Computed values

ScCdInO4 [R3m], P = 7.5 GPa / PBEsol / lattice parameter a: 3.404 Å / c: 27.40 Å / calculated density: 6.091 g/cm³ / average nearest-neighbour interatomic distance: 2.074 Å / minimum first-shell coordination distance d_min of Cd: 2.128 Å / distance from Cd to its farthest first-shell neighbor: 2.153 Å
MgZn4O5 [R3m] / PBEsol / lattice parameter a: 3.228 Å / c: 39.39 Å / calculated density: 5.127 g/cm³ / average nearest-neighbour interatomic distance: 1.972 Å / minimum first-shell coordination distance d_min of Mg: 1.963 Å / distance from Mg to its farthest first-shell neighbor: 1.976 Å
BaCr2Al2O7 [Cmcm] / PBE+U / lattice parameter a: 14.48 Å / unit-cell parameter b: 8.056 Å / c: 5.380 Å
Ga5P4As [R3m], P = 1 GPa / PBEsol / lattice parameter a: 3.864 Å / c: 47.32 Å / calculated density: 4.456 g/cm³ / average nearest-neighbour interatomic distance: 2.354 Å / minimum first-shell coordination distance d_min of As: 2.396 Å / distance from As to its farthest first-shell neighbor: 2.434 Å
TiSnSe4 [P2/m], -2% isotropic strain within the (100) plane / r²SCAN+D3(BJ) / lattice parameter a: 6.195 Å / unit-cell parameter b: 3.608 Å / c: 6.420 Å / calculated density: 5.583 g/cm³ / average nearest-neighbour interatomic distance: 2.588 Å / minimum first-shell coordination distance d_min of Sn: 2.666 Å
Ca2HfZrO6 [Fm-3m] / PBEsol / lattice parameter a: 8.174 Å / calculated density: 5.423 g/cm³ / average nearest-neighbour interatomic distance: 2.212 Å
chromium mononitride [I4/mmm] / PBEsol / lattice parameter a: 2.883 Å / c: 4.058 Å / calculated density: 6.500 g/cm³ / average nearest-neighbour interatomic distance: 2.029 Å; vs experiment: CrN (B1, Fm-3m): density = 6.1 g/cm³ (X-ray density)
LiMgAuSn [F-43m] / PBEsol / lattice parameter a: 6.600 Å / calculated density: 8.016 g/cm³ / average nearest-neighbour interatomic distance: 2.858 Å; vs experiment: a = 6.465 Å (diffraction)